Calculations on ordered Ta<sub>0.5</sub>Nb<sub>0.5</sub>Sb [Imm2] with DFT-PBEsol (remark: without LO-TO splitting) yield a highest zone-center phonon of 240 cm⁻¹. With PET-MAD-S 1.6 (machine-learned potential), we obtain for Mg<sub>3</sub>BiPAs<sub>2</sub> [P-6m2] (remark: without LO-TO splitting) a highest zone-center phonon of 417 cm⁻¹. Calculations on a free-standing 2D crystal of germanium monoselenide (at the lattice parameters of GeS) with DFT (LDA) (remark: without LO-TO splitting) yield a highest zone-center phonon of 220 cm⁻¹. With AM05, we obtain for LaAg<sub>2</sub> [P6/mmm] (remark: without LO-TO splitting) a highest zone-center phonon of 150 cm⁻¹. Calculations on double perovskite Ba<sub>2</sub>ScNbO<sub>6</sub> [Fm-3m] with DFT-PBEsol (remark: without LO-TO splitting) yield a highest zone-center phonon of 793 cm⁻¹. Calculations on CdZnSeTe [R3m] with MACE-MPA-0 (machine-learned potential) (remark: without LO-TO splitting) yield a highest zone-center phonon of 186 cm⁻¹. Calculations on WRuSi [P-62m] with PET-OMat-S (machine-learned potential) (remark: without LO-TO splitting) yield a highest zone-center phonon of 429 cm⁻¹. Calculations on Nb<sub>3</sub>MoS<sub>2</sub>Se<sub>6</sub> [P3m1] with GFN1-xTB (tight binding) (remark: doubtful: it relaxed to a cell whose proportions differ from the given one's by over 8%; without LO-TO splitting) yield a highest zone-center phonon of 350 cm⁻¹. Measurements on InSe (P63/mmc) find a highest zone-centre phonon of 227 cm⁻¹ (micro-Raman at room temperature). With PBE+D3, we obtain for beta-indium monoselenide (remark: without LO-TO splitting) a highest zone-center phonon of 224 cm⁻¹. With DFT-PBEsol, we obtain for NiCu<sub>2</sub> [Fm-3m] (remark: without LO-TO splitting) a highest zone-center phonon of 270 cm⁻¹. With DFT-PBE, we obtain for Rb<sub>5</sub>CuSe<sub>3</sub> [P-62m] (remark: without LO-TO splitting) a highest zone-center phonon of 166 cm⁻¹. Calculations on BaSrZrPbO<sub>6</sub> [Pmm2] with SevenNet-0 (machine-learned potential) (remark: without LO-TO splitting) yield a highest zone-center phonon of 707 cm⁻¹. With MACE-MPA-0+D3(BJ) (machine-learned potential), we obtain for LuGaAl<sub>2</sub>O<sub>6</sub> [R3] (remark: without LO-TO splitting) a highest zone-center phonon of 699 cm⁻¹. With BLYP, we obtain for wurtzite AlP [P63mc] (remark: without LO-TO splitting) a highest zone-center phonon of 412 cm⁻¹. Calculations on ordered In<sub>0.5</sub>Ga<sub>0.5</sub>S [R3m] with PET-OMAD-S+D3(BJ) (machine-learned potential) (remark: without LO-TO splitting) yield a highest zone-center phonon of 333 cm⁻¹. Calculations on LiAg<sub>2</sub>Al [Fm-3m] with PBE+D3 (remark: without LO-TO splitting) yield a highest zone-center phonon of 366 cm⁻¹. Calculations on Sr2SnO4 [I4/mmm] (on the lattice of Sr2TiO4) with PET-OMAD-S (machine-learned potential) (remark: without LO-TO splitting) yield a highest zone-center phonon of 911 cm⁻¹. In experiments on unstrained Al2O3 (corundum, R-3c), the highest zone-centre phonon is 751 cm⁻¹ (ceramic, Raman backscattering). Calculations on aluminum oxide [R-3] (-1% uniaxial strain parallel to [0001]) with PBE+D3(BJ) (remark: without LO-TO splitting) yield a highest zone-center phonon of 736 cm⁻¹. With DFT-PBE, we obtain for MgZnO2 [P-4m2] (+3% shear strain between [100] and [001]) (remark: without LO-TO splitting) a highest zone-center phonon of 520 cm⁻¹. Calculations on Pt3NiAl4 [R3] (-0.5% biaxial strain in the (0001) plane) with DFT-PBEsol (remark: without LO-TO splitting) yield a highest zone-center phonon of 378 cm⁻¹. With DFT-PBEsol, we obtain for palladium ditelluride [P-3m1] (+2.4% equibiaxial strain in (0001)) (remark: without LO-TO splitting) a highest zone-center phonon of 175 cm⁻¹. Calculations on AsPS<sub>3</sub> [C2/m] (at the lattice parameters of AsPSe<sub>3</sub>) with PET-OMAD-S+D3(BJ) (machine-learned potential) (remark: without LO-TO splitting) yield a highest zone-center phonon of 454 cm⁻¹. Calculations on a free-standing 2D crystal of molybdenum disulphide (uniaxial ε = +1% along the shortest lattice translation) with DFT (r2SCAN) (remark: without LO-TO splitting) yield a highest zone-center phonon of 466 cm⁻¹. Calculations on a free-standing 2D crystal of tungsten disulphide with DFT-PBE (remark: without LO-TO splitting) yield a highest zone-center phonon of 423 cm⁻¹.